Calculated properties

| compound | space group | case | method | computed band gap [eV] | measured |
|---|---|---|---|---|---|
| Sn3Sb | I-42d | - | r2SCAN+rVV10 | 0.00 | - |
| NiK2H4 | I4/mmm | - | DD-r2SCANH | 4.81 | - |
| RuTiZrHfN4 | P2/m | - | TPSS | 0.00 | - |
| Co6NiTa2V2 | P3m1 | - | rMS-RPBEl | 0.00 | - |
| CuBS2 | I-42d | under biaxial strain of +0.8% in the (100) plane | HSE06 | 2.83 | unstrained CuBS2 (I-42d): band gap = 3.61 eV (powder, UV-Vis diffuse reflectance) |
| karrooite (Ti2MgO5) | - | [010], [100] shear strain component = +3.6% | HSE06 | 4.43 | unstrained Ti2MgO5 (Cmcm): band gap = 3.6 eV (298 K) |
| IrW | Cmmm | [001], [100] shear strain component = +1.5% | HSE06 | 0.00 | - |
| HgAsSb | P3m1 | under biaxial strain of +2% in the (0001) plane | MS2 | 0.00 | - |
| Ge2H12Al2N2 | P21/c | - | optB88-vdW | 3.47 | - |
| InB3N4 | Amm2 | under biaxial strain of -0.75% in the (010) plane | mTASK | 1.46 | - |
| Hf4ZrS5Se5 | P3m1 | - | r2SCANh | 1.13 | - |
| C14H10B2Cl4O4 | P-1 | - | rVV10 | 2.56 | - |
| FeMn3Ge2F12 | C2 | fixed Mn3FeSn2F12 cell | SCAN+rVV10 | 1.34 | - |
| MgGeO3 | P4mm | fixed MgTiO3 cell | rev-vdW-DF2 | 0.63 | unstrained MgGeO3 (Pbca): optical gap = 5.68 eV (polycrystal, 295 K, diffuse reflectance) |
| NaRb2NF6 | Fm-3m | - | SCAN+rVV10 | 3.21 | - |
| Zn2Pb4Se3Te3 | C2/m | - | revM06 | 2.29 | - |